DFT results

GGA-PBEsol predicts that the Hg_Ag defect in AgSb₃Ta₂ [P4̄m2] (1/4 substitution) has a lattice constant a of 3.843 Å, a lattice constant c of 8.336 Å, a mean distance from the doped site to its 8 nearest neighbours of 2.849 Å and a change in volume per atom of 0.799 %. GGA-PBEsol gives Co₃Ni₂Ru [Pmmm] a lattice constant a of 2.479 Å, a lattice constant b of 3.551 Å, a lattice constant c of 7.448 Å, a density of 10.01 g/cm³, a mean distance to the nearest neighbour of 2.415 Å and a shortest distance between two atoms of 2.365 Å. GGA-PBE gives YTiSi [P4/nmm] a lattice constant a of 4.035 Å, a lattice constant c of 7.584 Å, a density of 4.435 g/cm³, a mean distance to the nearest neighbour of 2.790 Å and a shortest distance between two atoms of 2.701 Å. Measurements on YTiSi (P4/nmm) find a = 4.029 Å (powder X-ray diffraction). GGA-PBE predicts that Al₅CoMoTi [P4/mmm] has a lattice constant a of 3.746 Å and a lattice constant c of 8.384 Å. GGA-PBEsol gives Ge₃N₈Zr₃ [R3̄m] a lattice constant a of 6.084 Å and a lattice constant c of 15.48 Å. GGA-PBEsol predicts that zinc antimonate (ZnSb₂O₆) [P4₂/mnm] has a lattice constant a of 4.695 Å, a lattice constant c of 9.341 Å, a density of 6.532 g/cm³, a mean distance to the nearest neighbour of 2.004 Å and a shortest distance between two atoms of 1.993 Å. Experimentally, ZnSb2O6 (P42/mnm) has a = 4.66, c = 9.24 Å (tetragonal) and a density of 6.73 g/cm³ (ordoñezite, calculated from X-ray cell). GGA-PBEsol gives the Al_Si defect (site 3 of 3) in C₃Ge₂Si₅ [C2] (Al doping level: 20%) a lattice constant a of 10.22 Å, a lattice constant b of 4.851 Å, a lattice constant c of 7.731 Å, a mean distance from the doped site to its 2 nearest neighbours of 2.076 Å and a change in volume per atom of 0.049 %. r²SCAN gives the B_Ge defect in diamond-cubic germanium (1/32 substitution) a lattice constant a of 5.617 Å, a mean distance from the doped site to its 4 nearest neighbours of 2.138 Å and a change in volume per atom of -3.067 %.